When SnO2 [R32] is calculated with rigid-ion Morse (force field) (remark: without LO-TO splitting), the highest phonon wavenumber at q = 0 (without LO–TO splitting) is 877 1/cm. Experimentally, SnO2 (P42/mnm) has a highest zone-centre phonon of 781 cm⁻¹ (Raman).
We ran r2SCAN on cubic F3MnRb (remark: not the ground state) and found that its average volume per atom is 15.2 Å3/atom.
We ran r2SCAN+rVV10 on CSi3 [Pmn21, orthorhombic] and found that its density of states within about 0.2 eV of the Fermi energy is 0.093 states/eV per atom.
We ran SevenNet-0 (machine-learned potential) on rhombohedral KNbO3 (started as R3m) and found that its formation energy from the elements is -2.48 eV/atom. In experiments on KNbO3 (orthorhombic perovskite, Amm2), the formation enthalpy is -1336 kJ/mol (powder, 298 K, oxide melt solution calorimetry with thermochemical cycle).
We ran PBE on Al2NiRh [P4/mmm, tetragonal] (at 6 GPa) and found that its lowest ω_opt(Γ) (< 0 if imaginary) is 156.3 1/cm.
We ran PET-MAD-S 1.6 (machine-learned potential) on ordered Mg0.5Hg0.5Se0.5Te0.5 [P3m1, trigonal] and found that its elastic modulus C44 is 9.28 GPa, its ν_VRH is 0.368, its polycrystalline longitudinal sound velocity is 3.132 km s⁻¹, its transverse sound velocity vt of the polycrystalline aggregate is 1.431 km s⁻¹ and its elastic Debye temperature θD is 152.0 K.
When alpha-Ga (+1.2% biaxial strain in the (100) plane) is calculated with PBE, the density of states within about 0.2 eV of the Fermi energy is 0.225 states/eV per atom, the energy relative to the unstrained structure is 1.156 meV/atom and the average in-plane stress (tensile positive) is 0.761 GPa.
When AlGa4InN6 [Cm, monoclinic] is calculated with GFN1-xTB (tight binding) (remark: without LO-TO splitting), the highest phonon wavenumber at q = 0 (without LO–TO splitting) is 503 1/cm.
We ran PET-OMat-S (machine-learned potential) on Fe6PtNi5 [P4/mmm] (+1.6% uniaxial strain along [110]) and found that its average volume per atom is 11.8 Å3/atom.
We ran WC on CoMn2Ni [Pmmm, orthorhombic] (+2.25% biaxial strain in the (100) plane) and found that its density of states within about 0.4 eV of the Fermi energy is 1.297 states/eV per atom, its spin polarisation in the vicinity of the Fermi level is -18.51 % and its largest local magnetic moment (spin contribution) is 2.653 μB.
When CuIn2Ni3 [P-6m2, hexagonal] is calculated with RPBE, the density of states within about 0.2 eV of the Fermi energy is 0.527 states/eV per atom.
We ran PBEsol on LiVH4 [I41md] (remark: not the ground state) and found that its density of states within about 0.4 eV of the Fermi energy is 0.357 states/eV per atom and its spin polarisation in the vicinity of the Fermi level is 82.04 %.
We ran rev-vdW-DF2 on O6SnSr2Zr [P4mm, tetragonal] and found that its calculated band gap Eg is 2.74 eV.
When alpha-quartz-type CO2 is calculated with PBE, the average volume per atom is 7.4 Å3/atom. Experimentally, CO2 (Pa-3) has a volume of 14.82 Å³/atom (150 K, diffraction).
When N8Si3Zr3 [R3, rhombohedral] is calculated with LDA (remark: doubtful: it includes the strain energy of another functional's geometry), the formation energy from the elements is -1.66 eV/atom.
When GaIn2Sb3 [Imm2, orthorhombic] (+2.4% uniaxial strain along [100]) is calculated with PET-OMat-S (machine-learned potential), the average volume per atom is 34.6 Å3/atom.
When ordered MgS0.25Se0.25Te0.5 [Amm2, orthorhombic] is calculated with PBEsol+U, the calculated band gap Eg is 1.72 eV.
We ran PBE on A15 Cr3Si and found that its density of states within about 0.2 eV of the Fermi energy is 0.688 states/eV per atom.
When Al2BiLaO6 [I-42m, tetragonal] (+0.75% uniaxial strain along [100]) is calculated with r2SCAN (remark: doubtful), the directional harmonic mean hole mass ⟨1/mh*⟩⁻¹ is 1.328 m0.
When Al2InO6Y [R32, rhombohedral] (-3% biaxial strain in the (0001) plane, other dimensions held) is calculated with PBE, the average nearest-neighbour interatomic distance is 1.920 Å, the shortest In–X distance (X in the first shell) is 2.086 Å and the d_max from In to its first coordination shell is 2.086 Å.
When CoCrO3 [R3c, rhombohedral] is calculated with PET-OMat-S (machine-learned potential) (remark: not the ground state), the G_VRH is 116.3 GPa, the aggregate Young's modulus Y (VRH) is 290.7 GPa, the ν_VRH is 0.249, the polycrystalline longitudinal sound velocity is 7.890 km s⁻¹, the transverse sound velocity vt of the polycrystalline aggregate is 4.559 km s⁻¹ and the elastic Debye temperature θD is 713.2 K.
When BeMg3O4 [P3m1, trigonal] is calculated with PBEsol, the cell parameter a is 3.161 Å, the lattice parameter c is 9.891 Å, the ρ is 2.832 g/cm3 and the average nearest-neighbour interatomic distance is 1.840 Å.
We ran r2SCAN on GaHfZn2 [P4/mmm, tetragonal] and found that its elastic Debye temperature θD is 364.0 K.
We ran PBEsol on ordered Cd0.25Hg0.5Zn0.25S [Amm2, orthorhombic] (+3% biaxial strain in the (100) plane) and found that its d_max from S to its first coordination shell is 2.593 Å and its strain perpendicular to the (100) plane is -2.829 %.
When Cu3GaN [Pm-3m, cubic] is calculated with PBEsol, the cell parameter a is 3.916 Å, the ρ is 7.587 g/cm3 and the average nearest-neighbour interatomic distance is 2.120 Å.
We ran PBEsol on LiNbO3-type GeO3Zn [R3c, rhombohedral] and found that its calculated minimum direct band gap is 1.635 eV.
When an atomically thin sheet of SSe3SnTi (+1% uniaxial strain along a shortest lattice vector) is calculated with PBEsol, the density of states within about 0.2 eV of the Fermi energy is 0.211 states/eV per atom, the energy relative to the unstrained structure is 0.602 meV/atom and the uniaxial stress (tension positive) is 0.559 N/m.
When InO3W [Pm-3m, cubic] (+1.5% uniaxial strain along [001]) is calculated with PBEsol (remark: doubtful), the density of states within about 0.2 eV of the Fermi energy is 0.242 states/eV per atom.
When C5MoTi4 [R-3m, rhombohedral] (+0.5% uniaxial strain along [0001]) is calculated with PBE, the cell parameter a is 3.057 Å, the lattice parameter c is 37.93 Å, the ρ is 5.639 g/cm3, the average nearest-neighbour interatomic distance is 2.166 Å, the shortest Mo–X distance (X in the first shell) is 2.177 Å and the d_max from Mo to its first coordination shell is 2.177 Å.
We ran PET-OMat-S (machine-learned potential) on Ni4PtRuSi6 [I-42m, tetragonal] and found that its average volume per atom is 13.7 Å3/atom.
We ran PET-OMAD-S (machine-learned potential) on InN4Sc2Y [Cm, monoclinic] and found that its bulk modulus B is 178 GPa.
When BN2Sc [P4/mmm, tetragonal] is calculated with PBEsol, the avg. Fermi velocity vF is 4.803 10⁵ m/s, the G_VRH is 133.0 GPa, the aggregate Young's modulus Y (VRH) is 331.8 GPa, the elastic modulus C11 is 467.4 GPa, the elastic modulus C12 is 56.38 GPa and the elastic modulus C13 is 139.8 GPa.